Computed values

We ran optB88-vdW on Lu2AgTl (Fm-3m) (at 1.5 GPa) and found that its density of states N(E) averaged over approximately E_F ± 0.2 eV is 0.716 states/eV per atom and its avg. Fermi velocity v_F is 2.795 10⁵ m/s.
When HfZrW2Cr2 (Imm2) is calculated with GGA-PBE, the density of states N(E) averaged over approximately E_F ± 0.2 eV is 0.530 states/eV per atom.
When ordered ReS0.5Se1.5 (Cm) is calculated with GGA-PBE, the density of states N(E) averaged over approximately E_F ± 0.2 eV is 0.377 states/eV per atom.
We ran GGA-PBEsol on CaYPS (P4/mmm) and found that its density of states N(E) averaged over approximately E_F ± 0.2 eV is 0.036 states/eV per atom, its Hill shear modulus is 53.26 GPa, its E_Hill is 129.7 GPa, its elastic tensor component C11 is 143.6 GPa, its elastic tensor component C12 is 65.58 GPa and its elastic tensor component C13 is 24.73 GPa.
We ran rSCAN on In2AlBi3 (P3m1) (on the lattice of In2AlSb3) and found that its density of states N(E) averaged over approximately E_F ± 0.2 eV is 0.023 states/eV per atom.
When Ca2SnSb (Amm2) (under biaxial strain of +2.4% in the (010) plane) is calculated with GGA-PBE, the density of states N(E) averaged over approximately E_F ± 0.2 eV is 0.622 states/eV per atom and the avg. Fermi velocity v_F is 4.768 10⁵ m/s.
When Ti2CO (R-3m) (+2% biaxial strain in (11-20), no Poisson relaxation) is calculated with DFT-LDA, the density of states N(E) averaged over approximately E_F ± 0.2 eV is 0.435 states/eV per atom.
We ran DFT-LDA on W3Mn3Pt2 (P-6m2) (-1.5% biaxial strain in the (11-20) plane) and found that its density of states N(E) averaged over approximately E_F ± 0.2 eV is 0.913 states/eV per atom.
We ran r²SCAN on MnFe3 (Cmmm) (remark: doubtful) and found that its density of states N(E) averaged over approximately E_F ± 0.2 eV is 1.654 states/eV per atom and its avg. Fermi velocity v_F is 2.894 10⁵ m/s.
We ran GGA-PBEsol on bct Sn (I4/mmm) and found that its density of states N(E) averaged over approximately E_F ± 0.2 eV is 0.530 states/eV per atom and its avg. Fermi velocity v_F is 15.52 10⁵ m/s.
When Pb2ZnS2Se (P-3m1) is calculated with GGA-PBEsol (remark: doubtful), the density of states N(E) averaged over approximately E_F ± 0.2 eV is 0.028 states/eV per atom.
When Mg2Co3Ni3C2 (P-4m2) is calculated with DFT-LDA, the density of states N(E) averaged over approximately E_F ± 0.2 eV is 0.609 states/eV per atom.
When Fe5Co3 (Im-3m) (under biaxial strain of +1.6% in the (001) plane) is calculated with DFT-LDA, the density of states N(E) averaged over approximately E_F ± 0.2 eV is 0.417 states/eV per atom, the spin polarization near the Fermi level is -26.21 % and the maximum local spin moment is 2.760 μB.
We ran GGA-PBEsol on PdNiGe (P4/nmm) (under biaxial strain of +3% in the (001) plane) and found that its density of states N(E) averaged over approximately E_F ± 0.2 eV is 0.184 states/eV per atom, its energy relative to the unstrained structure is 18.25 meV/atom and its ⟨σ_∥⟩ (tension positive) is 7.055 GPa.
When MoReS4 (P-6m2) is calculated with rev-vdW-DF2, the density of states N(E) averaged over approximately E_F ± 0.2 eV is 0.628 states/eV per atom.
When inverse perovskite La3InN is calculated with MS2, the density of states N(E) averaged over approximately E_F ± 0.2 eV is 0.485 states/eV per atom.
We ran vdW-DF-cx on TiTaRu2Si4 (P2/m) and found that its density of states N(E) averaged over approximately E_F ± 0.2 eV is 0.521 states/eV per atom.
We ran GGA-PBEsol on WSi2 (P4/mmm) and found that its density of states N(E) averaged over approximately E_F ± 0.2 eV is 0.551 states/eV per atom.
When FeI2 (P-3m1) is calculated with rev-vdW-DF2, the density of states N(E) averaged over approximately E_F ± 0.2 eV is 1.105 states/eV per atom, the avg. Fermi velocity v_F is 1.000 10⁵ m/s, the spin polarization near the Fermi level is -96.89 % and the maximum local spin moment is 3.360 μB. Experimentally, FeI2 (P-3m1) has an ordered moment of 3.7 μB (for Fe).
We ran r²SCAN on NbMoSe3Te (P3m1) and found that its density of states N(E) averaged over approximately E_F ± 0.2 eV is 0.494 states/eV per atom.
We ran optB88-vdW on TiPtSi2 (Pmn2_1) (under biaxial strain of -1.5% in the (001) plane) and found that its density of states N(E) averaged over approximately E_F ± 0.2 eV is 0.432 states/eV per atom.
When hcp La (P63/mmc) (+2.4% uniaxial strain along [11-20]) is calculated with BLYP, the density of states N(E) averaged over approximately E_F ± 0.2 eV is 2.292 states/eV per atom, the avg. Fermi velocity v_F is 2.910 10⁵ m/s and the σ_uniaxial (tensile > 0) is 0.768 GPa.
When Co2NiIn (I4/mmm) (+2.4% biaxial strain in the (001) plane) is calculated with r²SCAN, the density of states N(E) averaged over approximately E_F ± 0.2 eV is 0.803 states/eV per atom, the avg. Fermi velocity v_F is 3.449 10⁵ m/s, the spin polarization near the Fermi level is -58.51 % and the maximum local spin moment is 1.826 μB.
We ran PBE+D3(BJ) on AuGaSe2 (P3m1) and found that its density of states N(E) averaged over approximately E_F ± 0.2 eV is 0.370 states/eV per atom and its avg. Fermi velocity v_F is 2.629 10⁵ m/s.
We ran GGA-PBE on FeNiB2 (Amm2) (+1.5% uniaxial strain along [100], other dimensions held) and found that its density of states N(E) averaged over approximately E_F ± 0.2 eV is 0.395 states/eV per atom, its avg. Fermi velocity v_F is 3.407 10⁵ m/s, its spin polarization near the Fermi level is 10.24 %, its maximum local spin moment is 1.190 μB, its energy relative to the unstrained structure is 2.412 meV/atom and its σ_uniaxial (tensile > 0) is 6.347 GPa.
We ran r²SCAN on WRuO4 (Cmmm) (under biaxial strain of -1.2% in the (001) plane) and found that its density of states N(E) averaged over approximately E_F ± 0.2 eV is 0.481 states/eV per atom.
When SnZn4SeTe4 (R3m) is calculated with rev-vdW-DF2 (remark: doubtful), the density of states N(E) averaged over approximately E_F ± 0.2 eV is 0.219 states/eV per atom.
We ran revPBE on CaHg2Sb2 (I4/mmm) (under 4 GPa pressure) and found that its density of states N(E) averaged over approximately E_F ± 0.2 eV is 0.457 states/eV per atom.
We ran WC on ordered Ta0.5Nb0.5W (F-43m) (under 6 GPa pressure) and found that its density of states N(E) averaged over approximately E_F ± 0.2 eV is 0.620 states/eV per atom and its avg. Fermi velocity v_F is 7.542 10⁵ m/s.
When AgCuAl2 (Pmm2) (+3% uniaxial strain along [001]) is calculated with r²SCAN, the density of states N(E) averaged over approximately E_F ± 0.2 eV is 0.237 states/eV per atom, the avg. Fermi velocity v_F is 8.478 10⁵ m/s, the energy relative to the unstrained structure is 4.025 meV/atom and the σ_uniaxial (tensile > 0) is 2.749 GPa.
We ran r²SCAN on HfTa2C2Si (P-3m1) (under 5 GPa pressure) and found that its density of states N(E) averaged over approximately E_F ± 0.2 eV is 0.543 states/eV per atom.
We ran r²SCAN on VMoN2 (P-6m2) (under biaxial strain of -1% in the (0001) plane) and found that its density of states N(E) averaged over approximately E_F ± 0.2 eV is 0.509 states/eV per atom, its energy relative to the unstrained structure is 4.173 meV/atom and its ⟨σ_∥⟩ (tension positive) is -7.061 GPa.